First-principles data

Calculations on Pb2Si2Se3Te3 (Cm) with PET-OMat-S (machine-learned potential) (remark: doubtful: it includes the strain energy of another functional's geometry) yield a ΔE_f of -0.16 eV atom⁻¹.

Calculations on tetragonal BiNaS2 (I41/amd, tetragonal) with PBEsol yield a ΔE_f of -0.75 eV atom⁻¹.

With PBEsol, we obtain for tetragonal MnZnAs (P4/nmm, tetragonal) a ΔE_f of 0.13 eV atom⁻¹.

Calculations on CsCl-type AlIr with rSCAN yield a ΔE_f of -1.01 eV atom⁻¹. Measurements on it find a formation enthalpy of -185 kJ/mol (give or take 0.018, by direct synthesis calorimetry).

With r2SCAN, we obtain for orthorhombic Zr3HfS8 (Pmmm, orthorhombic) (remark: doubtful: it includes the strain energy of another functional's geometry) a ΔE_f of -1.50 eV atom⁻¹.

With PBE, we obtain for cubic Al2AsP (F-43m, cubic) (remark: doubtful: it includes the strain energy of another functional's geometry) a ΔE_f of -0.55 eV atom⁻¹.

Calculations on monoclinic Cu5Pt (C2/m, monoclinic) with PBE yield a ΔE_f of -0.08 eV atom⁻¹.

With RPBE+D3, we obtain for trigonal ZnCdBeTe3 (P3m1, trigonal) (remark: doubtful: it includes the strain energy of another functional's geometry) a ΔE_f of -0.31 eV atom⁻¹.

With optB88-vdW, we obtain for TaSe2 (P63/mmc) a ΔE_f of -0.84 eV atom⁻¹.

With MACE-MPA-0 (machine-learned potential), we obtain for tetragonal Zn3MgO4 (I-42m, tetragonal) a ΔE_f of -1.87 eV atom⁻¹.

Calculations on rhombohedral Al2ScLaO6 (R32, rhombohedral) with PBE yield a ΔE_f of -3.17 eV atom⁻¹.

With LDA, we obtain for antiperovskite Cr3GaN (Pm-3m) a ΔE_f of -0.48 eV atom⁻¹.

With PBEsol, we obtain for rhombohedral MoHfC2 (R-3m, rhombohedral) a ΔE_f of -0.54 eV atom⁻¹.

Calculations on CuGaTe2 (R3m) with PBEsol yield a ΔE_f of -0.19 eV atom⁻¹. Measurements on CuGaTe2 (I-42d) find a formation enthalpy of -168.2 kJ/mol.

With PBE, we obtain for PdPtTe2 (P-3m1) a ΔE_f of -0.29 eV atom⁻¹.

With LDA, we obtain for orthorhombic AlIn2Sb3 (C2221, orthorhombic) (remark: doubtful: it includes the strain energy of another functional's geometry) a ΔE_f of -0.11 eV atom⁻¹.